Simulation summary

We ran MGGAC on Pb2GeCl6 (space group C2/m) (lattice parameters set to Pb2GeBr6 values) and found that its harmonic mean of the directional hole effective masses is 1.953 mₑ. When MgCu2F12 (space group P-4m2) (under 2 GPa) is calculated with PBE0, the computed direct band gap is 2.278 eV. When BaMn2As2 (space group I4/mmm) is calculated with LDA (VWN), the net magnetization is 0.0 μ_B/atom. We ran HSE06 on BeHgZn3S5 (space group Imm2) and found that its computed direct band gap is 2.578 eV. We ran SevenNet-0+D3(BJ) (machine-learned potential) on C18H8N4O2 (space group C2/m) (under uniaxial strain of +1% in the [100] direction) and found that its atomic volume is 9 Å^3/atom. In the lab, unstrained C18H8N4O2 (C2/m) shows a volume of 10.04 Å³/atom (296 K, diffraction). When B3P2As (space group Pmm2) is calculated with PBEsol, the aggregate compressional wave velocity VP is 9.682 km/s, the vt (polycrystal) is 6.254 km/s and the θD^el is 887.4 K. We ran LDA on Ba3GaO (space group Pm-3m) and found that its electronic density of states near the Fermi level (within about 0.2 eV) is 0.930 states/eV per atom. When NiTa2Se6 (space group C2/m) (under 1 GPa) is calculated with r²SCAN+rVV10, the atomic volume is 21 Å^3/atom. When In3S4 (space group C2/m) is calculated with PBEsol, the electronic density of states near the Fermi level (within about 0.2 eV) is 0.180 states/eV per atom. We ran PBEsol on MnFeIr2Co2In2 (space group P-4m2) (P-4m2 ordering, 67% unlike pairs) and found that its net magnetization is 1.2 μ_B/atom. We ran PBEsol+SOC on TlFeCl6 (space group R-3) and found that its net magnetization is 0.6 μ_B/atom. We ran r²SCANh on Ba2TlNbO6 (space group I4/m) and found that its computed energy band gap is 3.5 eV.